Calculated properties

monoclinic HfPt4S10 (C2/m); optB86b-vdW; calculated band gap: 0.78 eV
orthorhombic Y2Mn2FeCoGe4 (C222); PBEsol+SOC; calculated band gap: 0.00 eV
orthorhombic Ca3SiO (Imma), lattice fixed to that of Sr3SiO; DFT (LDA); calculated band gap: 0.25 eV; vs experiment: unstrained Ca3SiO (Imma): band gap = 0.87 eV (powder, diffuse reflectance)
cubic Tl2VF6 (Fm-3m), +1.6% uniaxial deformation along [111], cell otherwise fixed; DFT-PBEsol; calculated band gap: 0.00 eV
trigonal YAgTe2 (P-3m1); DFT-HSE06; calculated band gap: 1.23 eV
orthorhombic Rb4IBr3F4 (Amm2); HISS; calculated band gap: 3.89 eV
Cs2Se (Fdd2); RS-DDH; calculated band gap: 3.58 eV
tetragonal Y4AgAl3 (I4/mmm); HISS; calculated band gap: 0.00 eV
rhombohedral NiAlPSe (R3m); DFT (LDA); calculated band gap: 0.00 eV
CdCN2 (R-3m); AK13; calculated band gap: 3.01 eV
trigonal ordered Al0.5In0.5AgO2 (P-3m1), lattice fixed to that of ScAg2InO4; DFT (LDA); calculated band gap: 0.58 eV
trigonal ZrWN (P31m); DFT-r2SCAN; calculated band gap: 0.00 eV
Fe2IrAu (C2/m); DFT-HSE06; calculated band gap: 0.00 eV
Ru5Al (P-6m2); DFT-PBEsol; calculated band gap: 0.00 eV
SnCdSe2 (P63mc); DFT-HSE06; calculated band gap: 1.17 eV
tetragonal Na2KPS4 (I-42m), lattice fixed to that of Na2TlPS4; DD-r2SCANH; calculated band gap: 4.96 eV
Mg3SnTe4 (I-42m); DFT-HSE06; calculated band gap: 1.47 eV
tetragonal ordered Mg0.5Zn0.5S (I-42d); vdW-DF-cx; calculated band gap: 2.74 eV
cubic NaYOsH6 (F-43m), external pressure of 12 GPa; GLLB-SC; calculated band gap: 5.09 eV
trigonal TiPt2Se3Te3 (P3m1); HSE12+SOC; calculated band gap: 0.00 eV
rhombohedral ordered Cd0.8Zn0.2S0.6Te0.4 (R3m); DFT (LDA); calculated band gap: 0.00 eV
K2NiF4-type Ca2SiO4; SOGGA; calculated band gap: 4.24 eV
B3 ZnO, -2.4% uniaxial strain parallel to [110]; DFT-r2SCAN; calculated band gap: 1.09 eV; vs experiment: unstrained ZnO (zinc blende, F-43m): band gap = 3.27 eV
tetragonal ordered AlP0.8Sb0.2 (I-4), ε_biax = -1.5% in the (001) plane; DFT-r2SCAN; calculated band gap: 1.59 eV